- TaNaO2 (P6_3/mmc): HSE06 computed smallest valence-to-conduction band gap at the same k-point 2.402 eV
- Ag2Al2Se3S (C2): HSE06 D_calc 4.680 g/cm^3, mean distance to the closest neighbouring atom 2.393 Å, a-axis lattice constant 12.26 Å, b lattice parameter 5.981 Å, c-axis lattice parameter 5.907 Å, β angle of the conventional unit cell 118.1 deg
- TiIrCdAl (F-43m): PET-MAD-S 1.6 (machine-learned potential) E_f -0.39 eV/atom
- FeSi (Pm-3m), +2% biaxial strain in the (110) plane: HSE12s lowest optical-branch frequency at the BZ center (negative for an imaginary mode) 263.5 cm^-1
- Nb2Ta3HfC3 (P3m1): PET-OMat-S (machine-learned potential) atomic volume 14.4 Å3/atom
- hexagonal MoP, +1.6% uniaxial strain along [1-100]: r²SCAN N(E) within ~0.2 eV of EF 0.393 states/eV per atom, average band velocity magnitude at EF 6.145 10⁵ m/s, energy difference ΔE with respect to the unstrained lattice 3.338 meV/atom, σ_uniaxial (tensile > 0) 4.631 GPa
- CdCN2 (R-3m), +1% biaxial strain in the (0001) plane: r²SCAN+D3(BJ)-ATM energy difference ΔE with respect to the unstrained lattice 1.098 meV/atom, average in-plane stress (σxx + σyy)/2 (tensile > 0) 1.326 GPa
- GaCaSr2N3 (P4/mmm): SevenNet-l3i5 (machine-learned potential) VRH shear modulus G 27.11 GPa, modulus of elasticity (Hill average) 70.88 GPa, C11 116.7 GPa, C12 34.68 GPa, C13 52.28 GPa, C33 61.22 GPa
- V2Al3 (C2/m): HSE06 lowest optical-branch frequency at the BZ center (negative for an imaginary mode) 192.3 cm^-1
- ZrHfO4 (Pmn2_1), +3% uniaxial strain along [100]: PBEsol energy difference ΔE with respect to the unstrained lattice 7.076 meV/atom, σ_uniaxial (tensile > 0) 7.500 GPa
- AlCu2BSe4 (I-4), +3% uniaxial strain along [001]: HSE06 (remark: without LO-TO splitting) highest-frequency Γ mode without LO–TO splitting 562 cm^-1
- Zn3Cu2 (R-3m), on the lattice of Pd2Zn3: LDA N(E) within ~0.2 eV of EF 0.237 states/eV per atom
- Cu3GeN (Pm-3m): HSE06 E_f 0.50 eV/atom
- 4H-ZnS, -1% uniaxial strain along [0001]: HSE06 computed smallest valence-to-conduction band gap at the same k-point 3.335 eV, energy difference ΔE with respect to the unstrained lattice 0.528 meV/atom, σ_uniaxial (tensile > 0) -0.517 GPa; vs expt.: unstrained ZnS (4H, P63mc): band gap = 3.85 eV
- Al3NiW2 (R-3m), -3% uniaxial strain along [0001]: r²SCAN lowest optical-branch frequency at the BZ center (negative for an imaginary mode) 122.4 cm^-1
- ZnCuNiLa (R3m), on the lattice of YNiCuZn: r²SCAN ρ(300 K) 26.9 μΩ-cm
- GaInS3 (Cmc2_1), -3% uniaxial strain along [100], other dimensions held: r²SCAN+D3(BJ)-ATM energy difference ΔE with respect to the unstrained lattice 7.853 meV/atom, σ_uniaxial (tensile > 0) -3.870 GPa
- LaMn2Ge2N (Cmmm), -2% biaxial strain in the (001) plane: PET-OMat-S (machine-learned potential) atomic volume 15.5 Å3/atom
- Zn4Au (Immm), on the lattice of AuAg4: r²SCAN computed VBM–CBM gap 0.00 eV
- Ge2SSe2Te (P3m1): rVV10 (remark: without LO-TO splitting) highest-frequency Γ mode without LO–TO splitting 315 cm^-1
- HgO (R3m), on the lattice of CdO: PET-OMAD-S (machine-learned potential) lowest optical-branch frequency at the BZ center (negative for an imaginary mode) -27.87 cm^-1
- B3GaP4 (P3m1): HISS+SOC (remark: doubtful) computed VBM–CBM gap 0.57 eV
- V2CaO6 (C2/m), +1% uniaxial strain along [001]: PBEsol (remark: without LO-TO splitting) highest-frequency Γ mode without LO–TO splitting 995 cm^-1; vs expt.: unstrained V2CaO6 (C2/m): highest zone-centre phonon = 958 cm⁻¹ (powder, Raman spectroscopy)
- Ba3Y (P-6m2): HSE06 (remark: without LO-TO splitting) highest-frequency Γ mode without LO–TO splitting 101 cm^-1